{"compound": "tetragonal Na2Y2SbCl5", "space_group": "I4/mmm, tetragonal", "system": "at 1 GPa", "method": "optB88-vdW", "V/N [Å³/atom]": 27.8}
{"compound": "CoFe", "space_group": "C2/m", "method": "SevenNet-0 (machine-learned potential)", "V/N [Å³/atom]": 11.2, "expt.": "CoFe (Pm-3m): volume = 11.66 Å³/atom (diffraction)"}
{"compound": "K2SrCdSb2", "space_group": "P-4m2", "method": "GGA-PBEsol", "V/N [Å³/atom]": 35.6}
{"compound": "rhombohedral Ga4B3N7", "space_group": "R3, rhombohedral", "method": "HSE06", "V/N [Å³/atom]": 8.7}
{"compound": "rhombohedral BaSnO3", "space_group": "R-3, rhombohedral", "system": "at 10 GPa", "method": "SevenNet-0 (machine-learned potential)", "V/N [Å³/atom]": 15.3, "expt.": "BaSnO3 (Pm-3m) at ambient pressure: volume = 13.87 Å³/atom (diffraction)"}
{"compound": "monoclinic La7YO12", "space_group": "Pm, monoclinic", "system": "under biaxial strain of -1.6% in the (001) plane", "method": "GGA-PBEsol", "V/N [Å³/atom]": 14.9}
{"compound": "monoclinic Ta2ReTe3S3", "space_group": "Cm, monoclinic", "method": "optPBE-vdW", "V/N [Å³/atom]": 24.0}
{"compound": "monoclinic TaMo2Te6", "space_group": "C2/m, monoclinic", "method": "r2SCAN+rVV10", "V/N [Å³/atom]": 26.4}